DFT results

| Compound | Space group | System | Method | Theoretical smallest valence-to-conduction band gap at the same k-point [eV] | experimental value |
|---|---|---|---|---|---|
| cubic BAs | - | +2.4% (111) biaxial strain, out-of-plane dimension fixed | HSE06 | 3.882 | unstrained BAs (zinc blende, F-43m): smallest direct gap = 4.12 eV (300 K, spectroscopic ellipsometry) |
| InScN2 | P3m1 | on the lattice of InAlN2 | GW (G₀W₀@PBE) | 2.743 | - |
| zinc blende ZnS | - | +2% (001) biaxial strain, out-of-plane dimension fixed | PBE+D2 | 2.006 | unstrained ZnS (zincblende, F-43m): band gap = 3.68 eV (300 K) |
| α-GeTe | - | under biaxial strain of +1.5% in the (0001) plane | PBE0@PBE | 1.540 | - |
| rutile SnO₂ | P4₂/mnm, tetragonal | +2.25% (001) biaxial strain, out-of-plane dimension fixed | mBJ | 2.459 | unstrained SnO2 (rutile, P42/mnm): band gap = 3.8 eV (powder, UV-vis-NIR diffuse reflectance) |
| zinc blende AlAs | - | under biaxial strain of +2% in the (111) plane | MS2 | 2.304 | unstrained AlAs (F-43m): smallest direct gap = 3.13 eV (Γ point) |
| zinc blende InP | - | - | HSE06 | 1.465 | band gap = 1.35 eV (sphalerite, at Γ) |
| GaAl₂P₂Sb | Cm, monoclinic | - | r2SCAN+D3(BJ) | 1.059 | - |
| rock salt CaTe | - | under biaxial strain of +1% in the (001) plane | GW (G₀W₀@PBE) | 3.977 | - |
| NaInS₂ | R3̄m, rhombohedral | - | LDA | 1.908 | - |
| zinc blende CdS | F4̄3m, cubic | - | r2SCANh | 2.187 | band gap = 2.5 eV (cubic, 298 K) |
| ScGa2AlN4 | P-4m2 | - | GW (G₀W₀@PBEsol) | 3.724 | - |
| CaGaSiH | P3m1, trigonal | under biaxial strain of -1.5% in the (0001) plane | HSE06 | 1.983 | - |
| Mg₂SiO₄ | Fd3̄m, cubic | under biaxial strain of +1.6% in the (001) plane | HSE06@PBE | 6.691 | unstrained Mg2SiO4 (forsterite, Pnma): optical gap = 7.5 eV (single crystal, onset of absorption, possibly excitonic, band gap may be higher, optical transmission) |
| Al₃PSb₂ | I4̄m2, tetragonal | - | LDA | 0.806 | - |
| NaAsCO | R3m, rhombohedral | - | PBE0 | 4.582 | - |
| fluorite-type PbF₂ | - | under 5 GPa | LDA | 4.334 | PbF2 (Fm-3m) at ambient pressure: band gap = 5.84 eV (298 K, reflectance) |
| ordered ZnS₀.₅Se₀.₅ | P4̄m2, tetragonal | under biaxial strain of +1.5% in the (001) plane | PBE0@PBE | 3.434 | - |
| cubic ZnSe | - | under biaxial strain of +2% in the (110) plane | HSE03 | 2.057 | unstrained ZnSe (F-43m): band gap = 2.6 eV (300 K) |
| NaCl-type NaBr | - | - | GW (G₀W₀@PBE) | 6.621 | band gap = 7.5 eV (NaCl structure, approximate value) |
| NaInO₂ | R3̄m, rhombohedral | +3.6% (0001) biaxial strain, out-of-plane dimension fixed | PBEsol | 1.802 | unstrained NaInO2 (R-3m): band gap = 3.9 eV (powder) |
| CuScO2 | R-3m | on the lattice of CuGaO2 | LDA (VWN) | 1.816 | unstrained CuScO2 (3-layer polytype, R-3m): optical gap = 3.88 eV (powder, UV-vis absorption spectra) |
| 3C-SiC | - | - | GW (G₀W₀@PBE) | 5.622 | smallest direct gap = 5.8 eV (3C, X5v-X1c critical point transition, assigned with band calculation, reflectivity) |
| MgZnO2 | P4/mmm | - | HSE06 | 4.651 | MgZnO2 (alloy, P63mc): band gap = 4.5 eV (film) |
| BAl₂As₃ | P3m1, trigonal | - | HSE06@PBE | 1.151 | - |
| hexagonal La2O3 | P-3m1 | - | GW (G₀W₀@PBE) | 5.504 | La2O3 (C-form, Ia-3): optical gap = 5.6 eV (film, onset of strong absorption, UV absorption edge) |
| zinc blende AlP | F4̄3m, cubic | +2% (001) biaxial strain, out-of-plane dimension fixed | PBE0 | 4.498 | unstrained AlP (F-43m): smallest direct gap = 3.62 eV |
| NaCl-type CaS | - | ε_[001] = +2%, uniaxial | GW (G₀W₀@PBE) | 4.993 | unstrained CaS (Fm-3m): smallest direct gap = 5.3 eV |
| CuAu-I Ga₀.₅Al₀.₅As | - | - | PBE+D3(BJ) | 1.032 | - |
| ZnSiN2 | P3m1 | - | SCAN | 1.130 | - |
| halite (NaCl) | - | - | GW (G₀W₀@PBE) | 8.128 | band gap = 8.97 eV |
| marcasite-type RuAs2 | Pnnm | -2.25% biaxial strain in the (100) plane | GLLB-SC | 0.881 | - |